We ran PBEsol on FeMn₂O₆V [No. 123] and found that its energy of formation is -1.30 eV per atom.
When O₅WZr [No. 38] is calculated with PBE, the energy of formation is -2.62 eV per atom.
We ran PET-OMat-S (machine-learned potential) on BrClInTl [No. 99] and found that its energy of formation is -0.94 eV per atom.
We ran PBE on AgAl₂Cu₅ [No. 38] and found that its energy of formation is -0.13 eV per atom.
When FeMn₂O₆Rb₅ [No. 122] is calculated with PBE+U, the energy of formation is -1.61 eV per atom.
When Co₂RhTa [No. 123] is calculated with r²SCAN (remark: doubtful: it includes the strain energy of another functional's geometry), the energy of formation is -0.24 eV per atom.
When As₂MgRu [No. 160] is calculated with PET-OMat-S (machine-learned potential), the energy of formation is 0.06 eV per atom.
When Cd₂HgMg₂Se₅ [No. 156] is calculated with PBEsol (remark: doubtful: it includes the strain energy of another functional's geometry), the energy of formation is -0.74 eV per atom.
When ordered Ge₀.₂₅Si₀.₇₅C [No. 6] is calculated with PBE (remark: doubtful: it includes the strain energy of another functional's geometry), the energy of formation is 0.64 eV per atom.
We ran PBEsol on ordered Cd₀.₅Zn₀.₅Se [No. 156] and found that its energy of formation is -0.58 eV per atom.
We ran PBE+D3(BJ) on Cl₈InTa [No. 3] and found that its energy of formation is -1.33 eV per atom.
When LiOSSb [No. 160] is calculated with SevenNet-l3i5 (machine-learned potential), the energy of formation is -0.86 eV per atom.
When SnGeSbGaS5 [P3m1] is calculated with rVV10, the energy of formation is -0.46 eV per atom.
When CNTiV [No. 160] is calculated with PBE, the energy of formation is -1.06 eV per atom.
As measured, FePt (P4/mmm) has a formation enthalpy of -45.9 kJ/mol (give or take 0.02). We ran r²SCAN on L10 FePt [No. 123] (remark: doubtful: it includes the strain energy of another functional's geometry) and found that its energy of formation is -0.31 eV per atom.
When Ta2VMn [P2/m] is calculated with MACE-MPA-0 (machine-learned potential), the energy of formation is 0.04 eV per atom.
We ran WC on Ni₇RuSi₄ [No. 164] (remark: doubtful: it includes the strain energy of another functional's geometry) and found that its energy of formation is -0.52 eV per atom.
We ran PBEsol on Co₃Ni₂Pt₃ [No. 160] (remark: doubtful: it includes the strain energy of another functional's geometry) and found that its energy of formation is 0.06 eV per atom.
When ReS₄W [No. 187] is calculated with rev-vdW-DF2, the energy of formation is -0.67 eV per atom.
When LaLuO3 [P3m1] is calculated with LAK (remark: doubtful: it includes the strain energy of another functional's geometry), the energy of formation is -3.82 eV per atom.
We ran PBE+U on GdIr4As6 [C2/c] and found that its energy of formation is -0.39 eV per atom.
We ran PBE on Hf₂NbSi₄Zr [No. 47] (remark: doubtful: it includes the strain energy of another functional's geometry) and found that its energy of formation is -0.47 eV per atom.
When O₆Pb₂ReTi [No. 225] is calculated with WC (remark: doubtful: it includes the strain energy of another functional's geometry), the energy of formation is -1.81 eV per atom.
When GeSi3O8 [R3m] is calculated with PBEsol, the energy of formation is -2.54 eV per atom.